Simulation summary

Ba₂Si (P6̄2m, No. 189); DFT (r2SCAN); formation energy: -0.41 eV atom⁻¹; vs experiment: Ba2Si (Pnma): formation enthalpy = -107 kJ/mol (powder, Knudsen effusion vapour pressures)
Tl₂Zr₃C₂(0001) slab (R3̄m, No. 166); DFT (r2SCAN); surface formation energy: 0.51 J m⁻²
BeZnTe₂ (I4̄2d, No. 122), Hᵢ; the study of a defect (r²SCAN, against HSE06's band edges); ΔE_f of the defect at midgap under optimal growth conditions for its formation: 1.85 eV
AuSr₂O₂Cl (R3̄m, No. 166); DFT (r2SCAN); bulk modulus B: 55 GPa